Crystal & Space group & System & observed & Functional & Remark & Result \\
\hline
α-Li$_{2}$O & - & -3% equibiaxial strain in (001), other strain components zero & unstrained Li2O (Fm-3m): optical gap = 6.6 eV (optical absorption) & HSE06@PBE & - & calculated bandgap energy 6.7 eV \\
Sr$_{3}$Al$_{2}$Si$_{2}$ & Immm, No. 71 & lattice fixed to that of Ba$_{3}$Al$_{2}$Si$_{2}$ & - & PBEsol & - & calculated bandgap energy 0.0 eV \\
NbPd$_{3}$ & I4/mmm, No. 139 & lattice fixed to that of NbNi$_{3}$ & - & LDA & - & electronic density of states near the Fermi level (within about 0.2 eV) 0.367 states/eV per atom; average band velocity magnitude at E$_{F}$ 5.625 10⁵ m/s \\
GaBAs2 & R3m & -2.25% biaxial strain in the (0001) plane & - & PBE+D4 & doubtful: the gap is so narrow that the bands may be crossed or inverted & calculated bandgap energy 0.0 eV \\
ZrSiC$_{2}$ & R3m, No. 160 & at a pressure of 5 GPa & - & PBE0@PBE & - & calculated bandgap energy 2.4 eV \\
YAlN2 & P3m1 & +2% biaxial strain in the (0001) plane & - & rSCAN & doubtful & direction-averaged hole mass m$_{h}$ (harmonic mean) 2.184 m0 \\
wurtzite CdS & P63mc & at 2 GPa & CdS (P63mc) at ambient pressure: volume = 25.12 Å³/atom (diffraction) & PBE+D4 & - & volume 24 A^3/atom \\
beta-Li$_{3}$Sb & - & under uniaxial strain of +1.6% in the [110] direction & Li3Sb (Fm-3m): smallest direct gap = 3.1 eV (film, optical) & GW (G0W0 from PBE) & - & calculated E$_{g}$^dir 3.243 eV \\
AgAl$_{3}$ & I4/mmm, No. 139 & - & - & r2SCAN & - & C13 52.20 GPa; C33 176.1 GPa; C44 18.75 GPa; free-carrier plasma energy averaged over all directions 10.31 eV; basal-plane Drude plasma energy ħω_p 10.52 eV; c-axis Drude plasma frequency 9.894 eV \\
hcp Re & P6$_{3}$/mmc, No. 194 & +2.4% equibiaxial strain in (0001) & - & PBEsol & without LO-TO splitting & highest Γ-point phonon frequency 111 cm-1 \\
Al$_{2}$PSb & P-4m2, No. 115 & under uniaxial strain of +1.5% in the [001] direction & - & LAK & - & direction-averaged hole mass m$_{h}$ (harmonic mean) 0.264 m0; strain energy E$_{s}$ 1.461 meV atom⁻¹; σ$_{uniaxial}$ (tensile > 0) 1.249 GPa \\
InAuPdSb & P3m1, No. 156 & - & - & PBEsol & - & electronic density of states near the Fermi level (within about 0.2 eV) 0.359 states/eV per atom; average band velocity magnitude at E$_{F}$ 8.359 10⁵ m/s; free-carrier plasma energy averaged over all directions 5.946 eV; basal-plane Drude plasma energy ħω_p 6.365 eV; c-axis Drude plasma frequency 5.003 eV; ρ × λ (directional average) 13.19 10⁻¹⁶ Ω m² \\